Compound	Space group	Method	Remark	Result	experimental value
LiAlSi	#216	HSE06 hybrid DFT	-	theoretical band gap 0.5 eV	-
tetragonal palladium(II) oxide	#131	HSE06 with spin-orbit coupling	-	excess of the least direct gap over the band gap by HSE06 with spin-orbit coupling 0.00 eV; narrowing of HSE06's band gap by spin-orbit coupling 0.06 eV	-
BiScO4	#65	r2SCAN meta-GGA	-	magnetic moment 0.0 μB/atom	-
Ag2MgGeTe4	#82	r2SCAN meta-GGA	-	magnetic moment 0.0 μB/atom	-
Cr3NbS8	#166	PBEsol+DMFT at 600 K with a fixed double counting, paramagnetic	-	paramagnet's gap by DMFT 0.0 eV; largest instantaneous local moment along one axis by DMFT 3.01 μB; lasting local moment by DMFT 2.66 μB	-
BaNiSn3	#107	r2SCAN meta-GGA	-	magnetic moment 0.0 μB/atom	-
(015) HfNb2Mo surface	#71	r2SCAN meta-GGA	-	surface energy 2.4 J/m2	-
Fe5Ni2	#166	r2SCAN meta-GGA	-	magnetic moment 2.3 μB/atom	-
Ba3SrN2F2	Cm	HSE06 hybrid DFT	-	bulk modulus in HSE06 49.6 GPa; shear modulus in HSE06 22 GPa; Young's modulus in HSE06 58 GPa	-
AlSiCN	#156	HSE06 hybrid DFT	-	theoretical least direct gap 5.39 eV	-
AgCrTiS4	#24	r2SCAN meta-GGA	-	volume 19 Å³/atom	-
Ti2Pd3	#63	r2SCAN meta-GGA	-	density 8.94 g/cm³; energy above competing phases -1 meV/atom; cohesive energy 4.95 eV/atom; states at Fermi level 0.67 per eV per atom	-
La2MoO6	P212121	r2SCAN meta-GGA	-	magnetic moment 0.0 μB/atom	-
Mn4Fe2Ga3	#164	PBEsol+DMFT at 600 K with a fixed double counting, paramagnetic	-	paramagnet's gap by DMFT 0.0 eV; largest instantaneous local moment along one axis by DMFT 3.28 μB; paramagnet's largest lasting local moment along one axis by DMFT 2.98 μB	-
Ga2AlN3	#36	evGW0	-	theoretical band gap 4.6 eV	Ga2AlN3 (alloy, P63mc): band gap = 4.09 eV (film, photoluminescence peak)
SmVSb3	#57	r2SCAN meta-GGA	-	density 7.56 g/cm³; energy above competing phases 14 meV/atom; states at Fermi level 0.37 per eV per atom	-
Na6CeO5	#107	r2SCAN meta-GGA	-	volume 14 Å³/atom	-
Ti6Fe5Rh	#65	r2SCAN meta-GGA	-	magnetic moment 0.1 μB/atom	-
Mn5Ir	Cmmm	r2SCAN meta-GGA	the magnetic order is undecided	largest atomic moment 3.82 μB; magnetisation 0.42 T; size of the spin polarisation at Fermi level 15 %; lead of parallel spins over the best other order -296 meV per magnetic atom	-
AgCd2AlSe4	#121	r2SCAN meta-GGA	-	density 5.25 g/cm³; energy above competing phases -1 meV/atom; cohesive energy 3.09 eV/atom	-
Pd7Au3	#12	r2SCAN meta-GGA	-	formation energy -0.1 eV/atom	-
(110) ZnBe3Se4 surface	#215	r2SCAN meta-GGA	-	surface energy 0.5 J/m2	-
CrTcOF5·4H2O	#4	r2SCAN+U+rVV10	-	volume 9 Å³/atom	-
FeSi-type manganese monosilicide	-	r2SCAN meta-GGA	-	shear modulus 106 GPa; Young's modulus 268 GPa	-